Calculated properties

At the GFN1-xTB (tight binding) level, B2NP (P-6m2) (remark: doubtful: it relaxed to a cell whose proportions differ from the given one's by over 8%) shows an atomic volume of 13 A^3/atom.
According to PET-OMAD-S (machine-learned potential), InCu (No. 221) has an energy relative to the P4/mmm phase of 14.95 meV/atom.
According to DFT (PBE), CsCl-type IrGa (Pm-3m) (remark: without LO-TO splitting) has an ω_max(Γ) of 167 cm-1.
According to SevenNet-0+D3(BJ) (machine-learned potential), a two-dimensional (2D) nanosheet of lead(II) oxide (PbO) (εxx = +2%, other strain components zero, x ∥ shortest lattice vector) (remark: without LO-TO splitting) has an ω_max(Γ) of 460 cm-1.
At the PET-OMat-S (machine-learned potential) level, Li8SnO6 (R-3) shows an atomic volume of 9 A^3/atom. Measurements on it find a volume of 8.77 Å³/atom (diffraction).
At the DFT (PBEsol) level, AlH3 (R-3c) (-2.25% biaxial strain in the (10-10) plane) shows an atomic volume of 8 A^3/atom. Experimentally, unstrained AlH3 (Pnnm) has a volume of 9.52 Å³/atom (293 K, diffraction).
At the optB88-vdW level, FeBiO₂S (No. 25) shows a net spin moment of 0.7 Bohr magnetons per atom.
According to SevenNet-l3i5 (machine-learned potential), ScYBi₂O₆ (No. 156) (remark: without LO-TO splitting) has an ω_max(Γ) of 514 cm-1.
At the PW91 level, PtGe₃Se₂Te₂ (No. 12) shows a D(E) averaged from about 0.2 eV below to about 0.2 eV above EF of 0.434 states/eV per atom.
According to r2SCAN+D4, RbKCa2F6 (Fm-3m) (+3% uniaxial strain along [001], other dimensions held) has an electron band mass of 0.54 mₑ.
At the DFT (PBE) level, AlFeLa₂O₆ (No. 123) (12 GPa) shows a D(E) averaged from about 0.2 eV below to about 0.2 eV above EF of 0.245 states/eV per atom and a spin polarization ratio near the Fermi energy of -57.81 %.
According to DFT (PBEsol), barium disilicide (BaSi₂) (No. 191) (under uniaxial strain of +0.5% in the [11̄00] direction) has an average lateral strain of -0.204 %.
At the GLLB-SC level, a two-dimensional (2D) nanosheet of WCu₂S₂Se₂ (-0.8% in-plane biaxial strain) shows an electron band mass of 1.15 mₑ.
According to DFT (LDA), Ti₄CN₃ (No. 12) ((001) biaxial strain, ε∥ = +2.4%, ε⊥ = 0) has a D(E) averaged from about 0.2 eV below to about 0.2 eV above EF of 0.377 states/eV per atom.
According to AM05, BST50 (BaSrTi₂O₆) (No. 6) (remark: doubtful: it includes the strain energy of another functional's geometry) has a ΔHf of -3.1 eV atom⁻¹.
At the DFT (PBEsol) level, AuMn₂ (No. 139) (remark: not the ground state) shows a net spin moment of 2.2 Bohr magnetons per atom.
At the DFT (r2SCAN) level, Ca2In3As3 (P4mm) (-0.5% uniaxial strain along [110]) shows a D(E) averaged from about 0.2 eV below to about 0.2 eV above EF of 0.258 states/eV per atom.
At the DFT (PBE) level, a two-dimensional (2D) nanosheet of tin selenide (SnSe) shows an E_vac − E_CBM of 3.5 eV.
According to DFT (r2SCAN), a two-dimensional (2D) nanosheet of NbSSe (+3% in-plane biaxial strain) (remark: doubtful) has a work function of 5.9 eV.
According to DFT (LDA), NbTiN₂ (No. 12) (under uniaxial strain of +1.6% in the [100] direction) has a unit-cell parameter a of 15.90 Å, a b lattice parameter of 3.002 Å, a c-axis lattice parameter of 5.221 Å, a mass per unit volume of 7.155 g/cm3, a mean distance to the closest neighbouring atom of 2.125 Å and a distance from titanium to the closest atom in its first coordination shell of 2.096 Å.
According to r2SCAN+rVV10, Ti2CS2 (I4/mmm) (+3.38% shear strain between [110] and [001]) has a mean distance to the closest neighbouring atom of 2.229 Å, a distance from sulfur to the closest atom in its first coordination shell of 2.534 Å and a first-shell S bond distance (max.) of 2.544 Å.
At the rev-vdW-DF2 level, wurtzite cadmium selenide (under uniaxial strain of +2% in the [0001] direction) shows an atomic volume of 30 A^3/atom. When unstrained CdSe (P63mc) is measured, the volume is 28.05 Å³/atom (diffraction).
At the DFT (r2SCAN) level, SnGeSi₂O₈ (No. 5) shows a distance from silicon to the closest atom in its first coordination shell of 1.623 Å and a first-shell Si bond distance (max.) of 1.627 Å.
According to DFT (PBE), NbZrPb₂O₆ (No. 225) ((001) biaxial strain, ε∥ = +2.4%, ε⊥ = 0) has a calculated band gap of 0.0 eV.